Pt2NiCoAl6 intermetallic (space group P3m1, no. 156)
functional: optPBE-vdW
atomic volume: 15.2 Å³ per atom

indium gold antimonide (In2AuSb) (space group Amm2, no. 38)
functional: HSE12s
calculated bandgap energy: 0.00 eV

LaY3Ag2 intermetallic (space group P4/mmm, no. 123)
functional: r²SCAN+SOC
calculated bandgap energy: 0.00 eV

RuRhCo6 (space group Pmm2)
functional: BEEF-vdW
density of states N(E) averaged over approximately E_F ± 0.2 eV: 1.146 states/eV per atom
DOS spin polarization near E_F: -12.99 %
largest atomic spin magnetic moment: 1.666 μ_B

Co4Cu3 intermetallic (space group R-3m, no. 166)
functional: PBEsol
net spin moment: 0.90 Bohr magnetons per atom

NbAlF3 (space group Pm-3m)
functional: RPA@r²SCAN
heat of formation: -1.55 eV per atom

CuAuBiSn2 (space group P3m1)
functional: TM
remark: doubtful: the cell isn't fully relaxed
heat of formation: 0.00 eV per atom

PtCu3 intermetallic (space group P4/nmm, no. 129), biaxially strained by +2.4% in the (001) plane, cell otherwise fixed
functional: r2SCAN
density of states N(E) averaged over approximately E_F ± 0.2 eV: 0.471 states/eV per atom
average in-plane stress (tensile positive): 8.556 GPa

Hf2Pd3Au4 (space group C2/m)
functional: HSE06
density of states N(E) averaged over approximately E_F ± 0.2 eV: 0.236 states/eV per atom

barium lutetium oxide (BaLu2O4) (space group Fd-3m, no. 227)
functional: TASK
electron band mass: 0.47 m₀

strontium gallium oxide (Sr3Ga2O6) (space group I4/mmm, no. 139)
functional: vdW-DF
electron band mass: 0.30 m₀

MgS2Se2Zn3 (space group Pmm2, no. 25), keeping the CdZn3S2Se2 lattice
functional: r2SCAN
Debye temperature from elastic constants: 308.7 K

Mg3Zn2S2Te3 (space group Imm2)
functional: PBEsol
Voigt–Reuss–Hill shear modulus: 16.19 GPa
Young's modulus (Voigt–Reuss–Hill average): 43.75 GPa
Poisson's ratio (Hill): 0.351
polycrystalline longitudinal sound velocity: 4.180 km/s
transverse wave speed c_T in a polycrystalline solid: 2.002 km/s

B7P4Sb3 (space group R3m, no. 160)
functional: r2SCAN
remark: doubtful: the gap is so narrow that the bands may be inverted
electron band mass: 0.36 m₀

Ag2SiTe3 (space group Imm2, no. 44)
functional: PET-MAD-S 1.6 (machine-learned potential)
atomic volume: 30.6 Å³ per atom

CoPtFe6 intermetallic (space group P-6m2, no. 187)
functional: rev-vdW-DF2
remark: not the ground state
net spin moment: 2.24 Bohr magnetons per atom

C2H9N4O4Bi (space group Cc, no. 9)
functional: HSE06+D3
volumetric mass density: 3.124 g cm⁻³
average nearest-neighbor distance: 1.133 Å
unit cell dimension a: 6.584 Å
b: 6.892 Å
unit-cell parameter c: 17.09 Å
cell angle beta (conventional cell): 96.94 deg

MnPd (space group P4/mmm), at 12 GPa
functional: PBEsol+SOC
remark: not the ground state
net spin moment: 2.12 Bohr magnetons per atom

GeSb3Zr2 (space group P-4m2, no. 115)
functional: PBEsol
frequency of the lowest Γ-point optical mode (negative values denote imaginary frequencies): 72.09 cm^-1

fergusonite YNbO4 (space group C2/c)
functional: r2SCAN
remark: doubtful
electron band mass: 1.64 m₀

yttrium lanthanum oxide (YLa3O6) (space group R-3, no. 148)
functional: PBEsol
Voigt–Reuss–Hill shear modulus: 50.80 GPa
Young's modulus (Voigt–Reuss–Hill average): 129.9 GPa
c11: 211.1 GPa
c12: 94.15 GPa
c13: 53.88 GPa

TaCu5 (space group C2/m)
functional: HSE06
heat of formation: 0.14 eV per atom

Cu2Al3 intermetallic (space group P-3m1, no. 164)
functional: PBEsol+D3
density of states N(E) averaged over approximately E_F ± 0.2 eV: 0.257 states/eV per atom

cadmium oxide (CdO) (space group Fm-3m, no. 225), +0.8% (001) biaxial strain
functional: LDA
atomic volume: 12.7 Å³ per atom
expt.: unstrained CdO (Fm-3m): volume 12.95 Å³/atom (diffraction)